We ran HISS on tetragonal NiPd2RuGe2 in P-4m2, No. 115 and found that its V/N is 14 A^3/atom. We ran MS-B86bl on trigonal Al6P5Sb in P3m1, No. 156 and found that its V/N is 22 A^3/atom. As measured, V2MgO6 (C2/m) has a volume of 11.28 Å³/atom (diffraction). We ran DFT (PBEsol) on monoclinic V2MgO6 in C2/m, No. 12 and found that its V/N is 13 A^3/atom. When tetragonal Na4Cs4PoTe3 in I4mm, No. 107 is calculated with DFT (PBEsol), the V/N is 40 A^3/atom.